When ordered K0.5Li0.5TaO3 (#155) is calculated with GGA-PBEsol, the atomic volume is 12.0 A^3/atom.

We ran PBE+D3(BJ) on BiSbS3 (#160) (+3% strain applied along the [1-100] axis) and found that its atomic volume is 24.7 A^3/atom.

When TiLa2MgO6 (#123) is calculated with MACE-MPA-0 (machine-learned potential), the atomic volume is 12.2 A^3/atom. In the lab, TiLa2MgO6 (P21/c) shows a volume of 12.10 Å³/atom (diffraction).

We ran PET-OMAD-S+D3(BJ) (machine-learned potential) on ordered Hf0.75Zr0.25O2 (#25) (under biaxial strain of +1.5% in the (100) plane) and found that its atomic volume is 10.9 A^3/atom.

We ran GGA-PBE on Sn3Sb4 (#176) and found that its atomic volume is 40.0 A^3/atom.

When Ru3ZrHfN5 (#44) is calculated with GGA-PBE, the atomic volume is 10.9 A^3/atom.

When NiReGe (#216) is calculated with rSCAN (remark: doubtful), the atomic volume is 15.0 A^3/atom.

When ZnAg (#227) is calculated with PET-OMat-S (machine-learned potential), the atomic volume is 16.4 A^3/atom. In experiments on ZnAg (Pm-3m), the volume is 15.72 Å³/atom (diffraction).

When WMo3Se2Te6 (P3m1) (+4.5% biaxial strain in the (0001) plane) is calculated with rev-vdW-DF2, the atomic volume is 25.7 A^3/atom.

When Al2PSb (P-4m2) is calculated with PET-MAD-S 1.6 (machine-learned potential), the atomic volume is 24.7 A^3/atom.

We ran GGA-PBEsol on CuY (#221) and found that its atomic volume is 20.1 A^3/atom.

We ran MACE-MPA-0 (machine-learned potential) on ordered K3Ta0.5Nb0.5Se8 (#5) and found that its atomic volume is 31.6 A^3/atom.

When ordered Mg0.5Zn0.5Se (#156) is calculated with PET-OMAD-S (machine-learned potential), the atomic volume is 24.2 A^3/atom.

When ordered Sn0.1Si0.9 (#119) is calculated with GFN1-xTB (tight binding), the atomic volume is 22.8 A^3/atom.

We ran r2SCAN+rVV10 on WCo2Ni2Si7 (R3m) and found that its atomic volume is 13.0 A^3/atom.

We ran r2SCAN+rVV10 on HfSSe (#156) and found that its atomic volume is 23.7 A^3/atom.

We ran MACE-MPA-0 (machine-learned potential) on AlGa2ScO6 (#123) (6 GPa) and found that its atomic volume is 11.5 A^3/atom.

When marcasite FeTe2 is calculated with rev-vdW-DF2, the atomic volume is 21.1 A^3/atom. In experiments on FeTe2 (Pnnm), the volume is 21.44 Å³/atom (diffraction).

When RuW (#123) is calculated with GGA-PBEsol, the atomic volume is 14.4 A^3/atom.

When Ba2NI (#166) is calculated with SevenNet-0 (machine-learned potential), the atomic volume is 32.4 A^3/atom.

When MgSiSb2 (#33) is calculated with LDA, the atomic volume is 29.3 A^3/atom.

When Pt2Ru (#164) is calculated with SevenNet-l3i5 (machine-learned potential), the atomic volume is 15.1 A^3/atom.

We ran r²SCAN on ordered In0.2Al0.8Sb (#160) (2 GPa) and found that its atomic volume is 29.6 A^3/atom.

When AlBAs2 (#160) is calculated with SevenNet-l3i5 (machine-learned potential), the atomic volume is 18.9 A^3/atom.

When ordered Cd0.8Zn0.2Te (#44) is calculated with CHGNet 0.3.0+D3(BJ) (machine-learned potential), the atomic volume is 33.2 A^3/atom.

We ran GGA-PBEsol on HfAl2CaO6 (#155) and found that its atomic volume is 9.8 A^3/atom.

We ran r²SCAN on Ti3Ta3Ru4Cu2 (P-3m1) (+1.2% biaxial strain in the (0001) plane) and found that its atomic volume is 15.1 A^3/atom.

When Al3B5As8 (Cm) (-1% biaxial strain in the (010) plane) is calculated with r²SCAN, the atomic volume is 17.1 A^3/atom.

When corundum-type In2O3 (R-3c) is calculated with SevenNet-0 (machine-learned potential), the atomic volume is 13.3 A^3/atom. In the lab, it shows a volume of 12.61 Å³/atom (diffraction).

We ran GGA-PBEsol on gamma-Sn3N4 and found that its atomic volume is 13.1 A^3/atom.

When Ni2Th (#227) is calculated with r2SCAN+rVV10, the atomic volume is 15.8 A^3/atom. Measurements on Ni2Th (P6/mmm) find a volume of 17.50 Å³/atom (diffraction).

When α-B (under biaxial strain of -0.8% in the (10-10) plane) is calculated with PET-MAD-S 1.6 (machine-learned potential), the atomic volume is 7.0 A^3/atom. Measurements on unstrained B (R-3m) find a volume of 7.32 Å³/atom (diffraction).